Computed values

Task: estimate the PBE result for NdCr4P2 (P42/mnm).
Answer: V/N 14.7 Å³/atom

Task: estimate the revPBE result for MnCaSi (#129) (uniaxial strain ∥ [001]: +1.5%).
Answer: computed bandgap 0.00 eV

Task: estimate the PBE result for ordered GeS0.5Te0.5 (#8) (uniaxial strain ∥ [100]: -2.4%) (remark: doubtful).
Answer: hole effective mass mh* harmonically averaged over directions 0.157 m0

Q: What does rev-vdW-DF2 give for SnSb2Te4 (#166) (ε_biax = -0.8% in the (0001) plane)?
A: The V/N is 32.4 Å³/atom.
Experimentally, unstrained SnSb2Te4 (R-3m) has a volume of 31.94 Å³/atom (diffraction).

Task: estimate the PBEsol result for Ga2InAlO6 (#146) (cell parameters taken from ScInGa2O6).
Answer: electron effective mass m* 0.21 m0

Task: estimate the PBE result for NbVC (P3m1) (+3% biaxial strain in the (11-20) plane).
Answer: density of electronic states g(E) within roughly 0.2 eV on either side of the Fermi level 0.532 states/eV per atom

Q: What does PBE+U give for FeMn3Na4O8 (#10)?
A: The cell length a is 5.623 angstrom, the b lattice parameter is 5.887 angstrom, the unit-cell parameter c is 5.826 angstrom and the conventional-cell β is 111.9 degrees.

Task: estimate the PBEsol result for Al2Co4NbTi (#25) (uniaxial strain ∥ [001]: +2%).
Answer: density of electronic states g(E) within roughly 0.2 eV on either side of the Fermi level 0.974 states/eV per atom, E(ε) − E(0) 2.122 meV atom⁻¹ and uniaxial stress (+ tensile, − compressive) 2.636 GPa

Task: estimate the SevenNet-0 (machine-learned potential) result for CdZn3Te4 (P-43m).
Answer: bulk modulus B 41 GPa

Task: estimate the PBE+D3(BJ) result for S (#154) (under 3 GPa).
Answer: lowest zone-center optical phonon frequency (negative if imaginary) 186.9 cm-1, mean clamped-ion dielectric constant 8.790 and directionally averaged long-wavelength refractive index 2.965
In experiments on S (orthorhombic, Fddd) at ambient pressure, the refractive index is 2.04 (at 589 nm, single value).

Task: estimate the LDA result for CO2 (#180) (under 9 GPa).
Answer: V/N 7.6 Å³/atom
Experiment gives CO2 (Pa-3) at ambient pressure a volume of 14.82 Å³/atom (150 K, diffraction).

Q: What does revTPSS give for Fe2Pt2Ni (I4mm) (remark: doubtful: it includes the strain energy of another functional's geometry)?
A: The E_form is -0.07 eV atom⁻¹.

Q: What does GFN1-xTB (tight binding) give for WMoS3Se (P3m1) (+3% biaxial strain in the (0001) plane)?
A: The computed bandgap is 0.76 eV.

Q: What does LDA give for TaNbSb2 (Imm2)?
A: The E_form is -0.12 eV atom⁻¹.

Task: estimate the MACE-MPA-0 (machine-learned potential) result for ordered Hf0.125Zr0.875N (#12).
Answer: E_form -1.76 eV atom⁻¹

Q: What does r2SCAN give for SnSi4CGe4 (#44)?
A: The density of electronic states g(E) within roughly 0.2 eV on either side of the Fermi level is 0.083 states/eV per atom.